Simulation summary

Q: What does LDA give for Al2PAs (Pmc21) (remark: doubtful: it includes the strain energy of another functional's geometry)?
A: The heat of formation is -0.53 eV atom⁻¹.

Task: estimate the PBEsol result for Au3Ta2 (P4/nmm) (remark: without LO-TO splitting).
Answer: highest Γ-point phonon frequency 160 cm⁻¹

Q: What does HSE06 give for Zr3Lu (P4/mmm)?
A: The minimum optical phonon frequency ω_min at the Γ point (imaginary modes negative) is 56.92 cm⁻¹.

Experiment gives AlGa2N3 (alloy, P63mc) a band gap of 4.09 eV (film, photoluminescence peak).
Q: What does HLE17 give for AlGa2N3 (P3m1) (+3% uniaxial deformation along [0001])?
A: The theoretical direct band gap is 2.561 eV.

In experiments on Lu2Si2O7 (C2/m), the volume is 12.51 Å³/atom (293 K, diffraction).
Q: What does PBEsol give for Lu2Si2O7 (Fd-3m)?
A: The volume is 9.8 Å3/atom.

Q: What does WC give for CoIrRuNb (Pmmm) ((001)-plane biaxial strain: +0.8%)?
A: The density of states N(E) averaged over approximately EF ± 0.2 eV is 0.861 states/eV per atom and the mean Fermi speed is 4.030 10⁵ m/s.

Task: estimate the optB88-vdW result for V2AlZn2 (P1) (remark: doubtful: it includes the strain energy of another functional's geometry).
Answer: mixing energy relative to V2Al3 and V2Zn3 in the C2/m structure 20.3 meV per atom

Q: What does PBEsol give for ZnFeY2C (P4/mmm) (+1.2% uniaxial deformation along [110])?
A: The density of states N(E) averaged over approximately EF ± 0.2 eV is 0.413 states/eV per atom, the strain energy Es is 0.835 meV per atom and the uniaxial stress (tension positive) is 1.293 GPa.

Q: What does AM05 give for Sc2S3 (R-3) (P = 0.5 GPa)?
A: The volume is 21.1 Å3/atom.

Q: What does PET-OMAD-S (machine-learned potential) give for Hg5Se2Te3 (I-4m2)?
A: The volume is 32.3 Å3/atom.

Q: What does MACE-MPA-0 (machine-learned potential) give for Y2BaO4 (Fd-3m)?
A: The heat of formation is -3.39 eV atom⁻¹.

Q: What does r2SCAN+rVV10 give for NiK4P2S8 (P-1)?
A: The heat of formation is -1.05 eV atom⁻¹.

Q: What does r2SCAN give for ZrY3N4 (Cmmm)?
A: The density of states N(E) averaged over approximately EF ± 0.2 eV is 0.142 states/eV per atom.

Q: What does PBEsol give for Cu3Ca (R-3m)?
A: The density of states N(E) averaged over approximately EF ± 0.2 eV is 0.410 states/eV per atom, the mean Fermi speed is 7.154 10⁵ m/s, the GH is 29.64 GPa, the isotropic Young's modulus in the Voigt–Reuss–Hill (VRH) scheme is 77.16 GPa, the C11 is 157.7 GPa and the C12 is 63.63 GPa.

Q: What does HSE06 give for NiAs-type SnIr ((11-20)-plane biaxial strain: +0.5%)?
A: The minimum optical phonon frequency ω_min at the Γ point (imaginary modes negative) is 105.7 cm⁻¹.

Q: What does MACE-MPA-0 (machine-learned potential) give for Cu2PtNiSr4P4 (Imm2) ((001)-plane biaxial strain: +1%)?
A: The volume is 21.4 Å3/atom.

Q: What does PBEsol give for Zn2MgSb2 (P-3m1)?
A: The volume is 23.0 Å3/atom.

Q: What does PBEsol give for TiIrRuSn (I-4m2)?
A: The minimum optical phonon frequency ω_min at the Γ point (imaginary modes negative) is 130.4 cm⁻¹.

Task: estimate the PBEsol+D3(BJ)-ATM result for Sr2GeO4 (I4/mmm) (+2% biaxial strain in the (001) plane).
Answer: strain energy Es 7.401 meV per atom and direction-averaged in-plane stress σip (positive for tension) 4.501 GPa

Task: estimate the HSEsol result for Rh3La2Ge (R-3m) ((0001)-plane biaxial strain: -1.5%).
Answer: density of states N(E) averaged over approximately EF ± 0.2 eV 0.409 states/eV per atom, strain energy Es 5.570 meV per atom and direction-averaged in-plane stress σip (positive for tension) -3.288 GPa

Task: estimate the HSE06 result for Sn3NiBa (I4mm).
Answer: heat of formation -0.51 eV atom⁻¹

Q: What does r2SCAN give for In3BAs3Sb (Pmm2)?
A: The minimum optical phonon frequency ω_min at the Γ point (imaginary modes negative) is 33.93 cm⁻¹.

Q: What does LDA give for In3ScSe6 (R3m) (remark: doubtful: the gap is so narrow that the bands may be inverted)?
A: The conduction-band effective mass is 0.27 m₀.

Task: estimate the LDA result for NaK3H2O2Cl2 (Pm) (remark: doubtful: it includes the strain energy of another functional's geometry).
Answer: mixing energy relative to K2HOCl and Na2HOCl in the P21/m structure 11.84 meV per atom

Q: What does LDA give for VHfSe2Te2 (P2/m) (keeping the HfZrSe2Te2 lattice)?
A: The density of states N(E) averaged over approximately EF ± 0.2 eV is 0.574 states/eV per atom, the near-EF spin polarization is 60.94 % and the maximum spin magnetic moment on a single atom is 1.151 Bohr magnetons.

Task: estimate the rev-vdW-DF2 result for LaPd2SbAs (Cmcm).
Answer: density of states N(E) averaged over approximately EF ± 0.2 eV 0.327 states/eV per atom

Q: What does r2SCAN give for InNaCs2Br4 (P2/m)?
A: The mean bond length between the Br site and its 6 nearest neighbours is 3.418 Å.

Task: estimate the r2SCAN result for SrIrCuZn (R3m).
Answer: density of states N(E) averaged over approximately EF ± 0.2 eV 0.411 states/eV per atom, mean Fermi speed 5.105 10⁵ m/s, polarization-averaged intraband plasma energy 3.872 eV, ωp (basal plane) 4.396 eV, bulk resistivity × MFP, directional mean 19.42 10⁻¹⁶ Ω m² and basal-plane resistivity scaling figure of merit (ρ0λ) 15.15 10⁻¹⁶ Ω m²

When Y2S3 (P21/m) is measured, the refractive index is 2.61 (at 589 nm).
Task: estimate the PBEsol result for Y2S3 (P-3m1).
Answer: minimum optical phonon frequency ω_min at the Γ point (imaginary modes negative) 91.07 cm⁻¹, mean clamped-ion dielectric constant 7.467 and directionally averaged long-wavelength refractive index 2.733

Task: estimate the PBEsol result for In3NAs2 (P3m1) (-1.5% uniaxial deformation along [0001]).
Answer: average transverse strain 0.476 %

Q: What does r2SCAN+SOC give for Ba4CaTe5 (I4/mmm)?
A: The reciprocal of the direction-averaged inverse hole effective mass is 0.390 m₀.

Experiment gives CaGeP2O8 (C2/c) a volume of 11.48 Å³/atom (293 K, diffraction).
Q: What does LDA give for CaGeP2O8 (C2/m)?
A: The volume is 11.0 Å3/atom.